Calculated properties

Rb2Cd2SSe2 (C2/m); GGA-PBEsol; Debye temperature Θ_D from the average sound velocity 156.1 K
LaCu2Si2 (Fmmm); HSE; Debye temperature Θ_D from the average sound velocity 445.9 K [experiment: LaCu2Si2 (I4/mmm): Debye temperature = 410 K (polycrystal, calorimetric, low-temperature specific heat by thermal relaxation)]
LaYPd2In4 (Amm2); GGA-PBEsol; Debye temperature Θ_D from the average sound velocity 240.2 K
SrMnTeO6 (P312); GGA-PBEsol; Debye temperature Θ_D from the average sound velocity 442.7 K